Benchmark for K4GeO4 (P-1)

Volume: calculated: r2SCAN 18.3 Å³/atom | measured: 18.37 Å³/atom (diffraction)